DFT results

ZnCN₂ (R3̄m), under uniaxial strain of -2% in the [11̄00] direction by rev-vdW-DF2 → volume 11 Å³ per atom [measured: unstrained ZnCN2 (I-42d): volume = 13.16 Å³/atom (293 K, diffraction)]
Ta₂Ru₄CoNi (P4/mmm) by CHGNet 0.3.0 (machine-learned potential) (remark: doubtful: it relaxed to a cell whose proportions differ from the given one's by over 8%) → volume 14 Å³ per atom
Co4Pd3Ni (Immm) by PBEsol → volume 12 Å³ per atom
CO₂ (P4₂/mnm), at a pressure of 1 GPa by rVV10 → volume 13 Å³ per atom [measured: CO2 (Pa-3) at ambient pressure: volume = 14.82 Å³/atom (150 K, diffraction)]